DFT results

1. Rh₃Cu₃Al₂ in R3̄m, no. 166: MACE-MPA-0 (machine-learned potential) (remark: without LO-TO splitting) top optical phonon 266 cm-1
2. Fe₂CuNi in P3m1, no. 156: EAM (force field) (remark: without LO-TO splitting) top optical phonon 270 cm-1
3. ordered Ba₀.₅Sr₀.₅TiO₃ in Cm, no. 8, ε_biax = +1.5% in the (001) plane: DFT-r2SCAN (remark: without LO-TO splitting) top optical phonon 732 cm-1
4. Ti₂V₃MoN₆ in P3m1, no. 156: MACE-MPA-0 (machine-learned potential) (remark: without LO-TO splitting) top optical phonon 548 cm-1
5. 1T-hafnium diselenide in P3̄m1, no. 164, ε_biax = -3% in the (0001) plane: DFT (LDA) (remark: without LO-TO splitting) top optical phonon 232 cm-1
6. AsInP2 in Cm: PET-OMat-S (machine-learned potential) (remark: without LO-TO splitting) top optical phonon 343 cm-1
7. Ga₂AlAs₂Sb in I4̄m2, no. 119, ε_biax = +1% in the (001) plane: PET-MAD-S 1.6 (machine-learned potential) (remark: without LO-TO splitting) top optical phonon 355 cm-1
8. In₂AlAs₃ in I4̄m2, no. 119, uniaxial [110] strain of -2%: DFT-r2SCAN (remark: without LO-TO splitting) top optical phonon 354 cm-1
9. ordered Ge₀.₂₅Si₀.₇₅ in P2/m, no. 10, uniaxial [100] strain of +1%: GFN1-xTB (tight binding) (remark: without LO-TO splitting) top optical phonon 441 cm-1; vs lab value: Ge0.25Si0.75 (diamond-type random alloy, Fd-3m): highest zone-centre phonon = 502 cm⁻¹ (film, 300 K, Raman scattering)
10. K4PI in R-3m: DFT (LDA) (remark: without LO-TO splitting) top optical phonon 241 cm-1
11. VHfSiN in R3m, no. 160: PET-MAD-S 1.6 (machine-learned potential) (remark: without LO-TO splitting) top optical phonon 566 cm-1
12. Ta3SiGe4 in P-43m: DFT-PBE (remark: without LO-TO splitting) top optical phonon 289 cm-1
13. Pb3ZrHf2O9 in Amm2: SevenNet-l3i5 (machine-learned potential) (remark: without LO-TO splitting) top optical phonon 721 cm-1
14. ordered HgSe₀.₅Te₀.₅ in P4̄m2, no. 115, cell parameters taken from Cd₂SeTe: MACE-MPA-0 (machine-learned potential) (remark: without LO-TO splitting) top optical phonon 131 cm-1
15. NiCu3 in Pm-3m: PW91 (remark: without LO-TO splitting) top optical phonon 285 cm-1
16. ordered Ga₀.₇₅Al₀.₂₅As in Amm2, no. 38, at 4 GPa: PET-OMat-S (machine-learned potential) (remark: without LO-TO splitting) top optical phonon 374 cm-1